DFT results

Formula  Space group  Case  Theory  Result  observed
GdYSb₂  R3̄m  -  PBE  a-axis lattice constant 4.411 Å; lattice parameter c 21.61 Å  -
RbTiPBr₂  P6̄m2  -  PBEsol  a-axis lattice constant 4.176 Å; lattice parameter c 9.559 Å  -
BiSbSTe₂  R3m  Cd on the Sb site (Cd_Sb), 1 in 7  r2SCAN+D3(BJ)  a-axis lattice constant 4.188 Å; lattice parameter c 30.05 Å; average bond length at the dopant site (6 nearest neighbors) 2.908 Å; relative change in mean atomic volume -1.057 %  -
Ru₂PtNi  Pmmm  -  r2SCAN  a-axis lattice constant 2.666 Å; cell parameter along the b axis 3.791 Å; lattice parameter c 5.278 Å; ρ 14.19 g cm⁻³; nearest-neighbor distance averaged over all atoms 2.528 Å; minimum nearest-neighbour distance 2.429 Å  -
CsPt2Se3  R-3m  P substituting for Se, 1 in 12  LDA  a-axis lattice constant 7.400 Å; lattice parameter c 20.41 Å; average bond length at the dopant site (3 nearest neighbors) 2.292 Å; relative change in mean atomic volume -0.179 %  -
Ni3Sn  P63/mmc  -  PBEsol  a-axis lattice constant 5.230 Å; lattice parameter c 4.195 Å; ρ 9.851 g cm⁻³; nearest-neighbor distance averaged over all atoms 2.531 Å; minimum nearest-neighbour distance 2.503 Å  a = 5.295 Å (LT, XRD)
SnSiS₂Se₂  -  atomically thin sheet  PBE  a-axis lattice constant 3.587 Å; cell parameter along the b axis 6.270 Å; nearest-neighbor distance averaged over all atoms 2.453 Å; thickness excluding van der Waals radii 2.961 Å; average nearest-neighbor distance around Se (CN = 3) 2.588 Å  -
B19 TiPt  -  -  r2SCAN  a-axis lattice constant 4.613 Å; cell parameter along the b axis 2.753 Å; lattice parameter c 4.853 Å  a = 4.55 Å (powder, X-ray diffraction, on the paper's own axes)